Task: estimate the GFN1-xTB (tight binding) result for CoNi3Si8 in Pmmm (+2% biaxial strain in the (001) plane).
Answer: volume 14.8 Å³ per atom

Task: estimate the DFT (PBE) result for cubic PbHfO3 in Pm-3m.
Answer: volume 14.4 Å³ per atom
Measurements on PbHfO3 (Pbam) find a volume of 13.97 Å³/atom (diffraction).